Simulation summary

We ran r2SCAN+D3(BJ) on Ga₂AlYN₄ [Pm] and found that its electron effective mass m* is 0.23 m_0.

We ran PBEsol on MgZn2Te3 [P3m1] and found that its electron effective mass m* is 0.11 m_0.

We ran PBEsol on Al₃PAsSb [Cm] and found that its electron effective mass m* is 0.32 m_0.

When CsTlCl3 [Fm-3m] (+2% uniaxial strain along [110], other dimensions held) is calculated with rSCAN (remark: doubtful), the electron effective mass m* is 0.32 m_0.

When NbKSe₃ [R3m] is calculated with revPBE (remark: doubtful: the gap is so narrow that the bands may be inverted), the electron effective mass m* is 0.47 m_0.

We ran RPBE+D3 on CuNa₂ClBr₂ [P3m1] and found that its electron effective mass m* is 0.33 m_0.

When Mo₄Se₇Te [Pm] (+4.5% biaxial strain in the (001) plane) is calculated with LDA (remark: doubtful: the gap is so narrow that the bands may be inverted), the electron effective mass m* is 0.66 m_0.

We ran r2SCAN on Pb₄SSeTe₂ [Pmm2] (remark: doubtful: the result may have an error that comes from the set-up or the analysis) and found that its electron effective mass m* is 0.18 m_0.

When CuBiSCl2 [Cmcm] is calculated with LDA (VWN), the electron effective mass m* is 0.41 m_0.

We ran PBE on GaAlAsP [Pmm2] (+2.4% biaxial strain in the (010) plane, other dimensions held) and found that its electron effective mass m* is 0.08 m_0.

When LuRbS₂ [R3̄m] (on the lattice of CsLuS2) is calculated with PBE, the electron effective mass m* is 0.54 m_0.

We ran r2SCAN on GaScO₃ [R32] and found that its electron effective mass m* is 0.48 m_0.

We ran LDA on ZnMgO₂ [P3̄m1] and found that its electron effective mass m* is 0.29 m_0.

We ran PBE+D3(BJ) on ZnGaInO₄ [R3m] (+0.5% uniaxial strain along [11-20]) and found that its electron effective mass m* is 0.18 m_0. In the lab, unstrained ZnGaInO4 (amorphous) shows an electron mass of 0.34 m_e.

When TiSrO₃ [P4mm] is calculated with rev-vdW-DF2, the electron effective mass m* is 0.58 m_0. Experimentally, TiSrO3 (Pm-3m) has an electron mass of 1.8 mₑ (roughly, a density-of-states mass, at light doping, below 9 K, from the electronic specific heat, on Nb-doped single crystals).

We ran revTPSS on Sn₃Si₃N₈ [Pm] (+2.4% biaxial strain in the (010) plane) and found that its electron effective mass m* is 0.26 m_0.

We ran PBE on AuScO3 [C2/c] and found that its electron effective mass m* is 1.22 m_0.

We ran TPSS on Al₂YScO₆ [P4/mmm] and found that its electron effective mass m* is 0.66 m_0.

When alpha-quartz SiO2 [P3221] (+0.5% biaxial strain in the (0001) plane) is calculated with PBE, the electron effective mass m* is 0.77 m_0. In experiments on SiO2 (amorphous), the electron mass is 0.5 m_e (film, tunnelling effective mass, thermally grown thin oxide, Fowler-Nordheim tunnelling).

We ran PBEsol on ZrHf3O8 [C222] (+2% biaxial strain in the (010) plane) and found that its electron effective mass m* is 0.59 m_0.

We ran PBE on Sn₃SrBa₂O₉ [Cmmm] and found that its electron effective mass m* is 0.16 m_0.

When TaPb₂YO₆ [Amm2] (+1.5% uniaxial strain along [010]) is calculated with PBE, the electron effective mass m* is 0.46 m_0.

We ran LDA on TiBi₂PbO₆ [R3] (+2% biaxial strain in the (0001) plane) and found that its electron effective mass m* is 0.82 m_0.

We ran PBEsol on Zn₃CdS₂Te₂ [Cmm2] and found that its electron effective mass m* is 0.10 m_0.